Simulation summary

Calculations on As2MoNb (Pc, No. 7) with optPBE-vdW yield a volume of 17.3 Å³ per atom.
With PBEsol, we obtain for NiPt2Rh21 (Immm, No. 71) a volume of 13.5 Å³ per atom.
Calculations on Sn4SeSTe2 (Pm) with PBEsol yield a volume of 28.3 Å³ per atom.
Calculations on Ag2Cu7 (P-31m, No. 162) with PET-OMat-S (machine-learned potential) yield a volume of 13.2 Å³ per atom.
Calculations on lithium hydrogen selenide (Ama2, No. 40) with r2SCAN yield a volume of 18.3 Å³ per atom.
Calculations on OSSb2Se (C2/m, No. 12) with r²SCAN+D3(BJ) yield a volume of 22.8 Å³ per atom.
Calculations on Al2Br6Pb (R3, No. 146) with rev-vdW-DF2 yield a volume of 33.3 Å³ per atom.
Calculations on Nb2Pt (C2/m, No. 12) with MACE-MPA-0 (machine-learned potential) yield a volume of 17.2 Å³ per atom.
Calculations on HfSbTi2 (P21/m, No. 11) with PBEsol yield a volume of 19.0 Å³ per atom.
With EAM (force field), we obtain for Co12Ni3Pd (P-6m2) a volume of 11.4 Å³ per atom.
With PBEsol, we obtain for Hf11ZrFe2Ni2 (Amm2) a volume of 18.2 Å³ per atom.
Calculations on NiSiO3 (C2/c) with rigid-ion Morse (force field) yield a volume of 11.0 Å³ per atom.
Calculations on As2Au2K3Na (Pm, No. 6) with SevenNet-l3i5 (machine-learned potential) yield a volume of 29.1 Å³ per atom.
With r²SCAN+D4, we obtain for In2S3 (R-3c) a volume of 22.1 Å³ per atom. As measured, In2S3 (R-3c) has a volume of 21.83 Å³/atom (diffraction).
Calculations on AlO3Si (P-31m, No. 162) with r2SCAN yield a volume of 11.3 Å³ per atom.
Calculations on Ga2IrO6 (Pnnm, No. 58) with MACE-MPA-0 (machine-learned potential) yield a volume of 11.2 Å³ per atom.